Calculations on orthorhombic Mn3 Ni5 (space group Cmmm) (+2% uniaxial strain along [010]) with PET-OMat-S (machine-learned potential) yield a mean atomic volume of 12 Å^3/atom.
Calculations on monoclinic Al4 Co1 Cu2 (space group C2/m) with r2SCAN yield a mean atomic volume of 13 Å^3/atom.
Calculations on rhombohedral Ga1 N1 (space group R3m) (on the lattice of AlN) with HSE06+BSE yield a refractive index at λ = 589 nm from the Bethe–Salpeter equation of 2.306. In the lab, unstrained Ga1 N1 (wurtzite, P63mc) shows a refractive index of 2.35 (at 1000 nm).
Calculations on monoclinic Pt1 S6 Se2 Sn3 (space group C2) with r2SCAN (remark: doubtful: it includes the strain energy of another functional's geometry) yield a formation enthalpy of -0.5 eV atom⁻¹.
Calculations on tetragonal Ge4 Pd3 Sr2 Zn1 (space group P-4m2) with r2SCAN yield a crystal density of 7.114 g/cm³, an average distance from each atom to its closest neighbor of 2.704 angstrom, a cell parameter a of 4.378 angstrom, a lattice parameter c of 10.36 angstrom and a mean first-shell distance at the Pd site of 2.549 angstrom.
With r2SCAN-L, we obtain for inverse perovskite Ca₃SnO (+0.75% uniaxial strain along [111]) a mean atomic volume of 22 Å^3/atom. Experiment gives unstrained Ca3SnO (Pm-3m) a volume of 22.59 Å³/atom (diffraction).
With SCAN+rVV10, we obtain for tetragonal B4 Cr1 Cu1 Nb4 (space group P4/m) an average DOS within approximately ±0.2 eV of the Fermi level of 0.219 states/eV per atom.
Calculations on orthorhombic C4 Ge1 Si3 (space group Amm2) (at 12 GPa) with HSE06 yield a first-shell C bond distance (max.) of 1.957 angstrom and a volumetric strain of -5.090 %.
With PBEsol, we obtain for monoclinic Al2 Ga2 N1 P3 (space group Cm) (+1% biaxial strain in the (100) plane) a hole effective mass (harmonic mean over directions) of 0.261 m_e, an E_strain of 2.441 meV per atom and a mean in-plane stress σ_∥ (positive = tensile) of 2.214 GPa.
Calculations on Nb2VCr2N5 (space group R3m) with PBEsol yield a magnetic moment of 0.3 μB per atom.
Calculations on monoclinic Co1 Ge8 Ir1 Pd2 (space group C2) (at 3 GPa) with LDA yield an average DOS within approximately ±0.4 eV of the Fermi level of 0.298 states/eV per atom.
With PBEsol, we obtain for Ti2Mo2CN (space group Imm2) (-3% biaxial strain in the (100) plane) an average DOS within approximately ±0.2 eV of the Fermi level of 0.826 states/eV per atom, an E_strain of 24.56 meV per atom and a mean in-plane stress σ_∥ (positive = tensile) of -11.06 GPa.
With HSE06, we obtain for inverse spinel MgFe₂O₄ (space group Imma) a cell parameter a of 5.912 angstrom, a cell length b of 5.916 angstrom, a lattice parameter c of 8.350 angstrom, a crystal density of 4.548 g/cm³ and an average distance from each atom to its closest neighbor of 1.929 angstrom. Experiment gives MgFe2O4 (Fd-3m) a density of 4.506 g/cm³.
Calculations on TaNbMoS6 (space group Cm) with rev-vdW-DF2 yield a formation enthalpy of -1.1 eV atom⁻¹.
Calculations on LiLuNiSi (space group F-43m) with r2SCAN yield an effective mass of electrons of 0.62 m_e.
With AM05, we obtain for cubic Br6 Ga1 Y1 (space group Fm-3m) a formation enthalpy of -1.2 eV atom⁻¹.
With PBEsol+SOC, we obtain for cubic Fe1 Ga1 Ir1 Ni1 (space group F-43m) a calculated VBM–CBM gap of 0.0 eV.
With optPBE-vdW, we obtain for trigonal Ag2 P4 Sr3 Zn2 (space group P-3m1) a mean atomic volume of 23 Å^3/atom.
With SevenNet-0 (machine-learned potential), we obtain for tetragonal Ca2 Hf1 O6 Ti1 (space group I4/m) (+0.8% uniaxial strain along [100]) an E_strain of 0.459 meV per atom and an axial stress under uniaxial loading (tensile positive) of 1.496 GPa.
With PBEsol, we obtain for orthorhombic Co1 Ge2 Ir1 Ti2 (space group Pmc2₁) a Debye temperature from elastic wave velocities of 409.0 K.
Calculations on cubic Mg1 Te1 (space group F-43m) (-4.5% uniaxial strain along [111]) with r2SCAN yield a mean atomic volume of 33 Å^3/atom. Experiment gives unstrained Mg1 Te1 (P63mc) a volume of 33.00 Å³/atom (diffraction).
Calculations on MoIrCo6 (space group P4/mmm) with PBEsol+SOC yield an average DOS within approximately ±0.2 eV of the Fermi level of 1.324 states/eV per atom, a maximum spin magnetic moment on a single atom of 1.031 μ_B and a max. abs. orbital moment on a single atom of 0.111 μ_B.
With PBEsol, we obtain for rhombohedral B1 In4 P5 (space group R3m) a calculated VBM–CBM gap of 0.0 eV.
Calculations on PuPd2Si2 (space group I4/mmm) with LDA+SOC yield a magnetic moment of 0.0 μB per atom.
Calculations on monoclinic Au3 Mg1 Mn1 (space group P2₁/m) (on the lattice of MnAu3Al) with PBEsol yield an average DOS within approximately ±0.2 eV of the Fermi level of 0.372 states/eV per atom, a spin polarization around the Fermi energy of -17.52 % and a maximum spin magnetic moment on a single atom of 3.775 μ_B.
Calculations on Nb3TiC2Sn2 (space group P3m1) with r2SCAN+SOC yield an average DOS within approximately ±0.2 eV of the Fermi level of 0.464 states/eV per atom.
Calculations on monoclinic Au1 O2 Sr1 (space group C2/m) (-1.5% uniaxial strain along [010]) with r2SCAN yield a mean atomic volume of 16 Å^3/atom.
With HSE06, we obtain for A15 Nb₃Pt (space group Pm-3n) a formation enthalpy of -0.5 eV atom⁻¹.
With AM05+U, we obtain for tetragonal C2 Fe2 Y1 (space group I4/mmm) an average DOS within approximately ±0.2 eV of the Fermi level of 0.516 states/eV per atom.
With PBEsol, we obtain for rhombohedral Co2 Ru1 Si4 (space group R-3m) an average DOS within approximately ±0.2 eV of the Fermi level of 0.488 states/eV per atom.
Calculations on monoclinic Se1 Te1 Zr1 (space group P2₁/m) (at 4 GPa) with r2SCAN+D3(BJ) yield a calculated VBM–CBM gap of 0.0 eV.
Calculations on orthorhombic Nb6 Pb1 Ti1 (space group Amm2) with HSE06 yield a calculated VBM–CBM gap of 0.0 eV.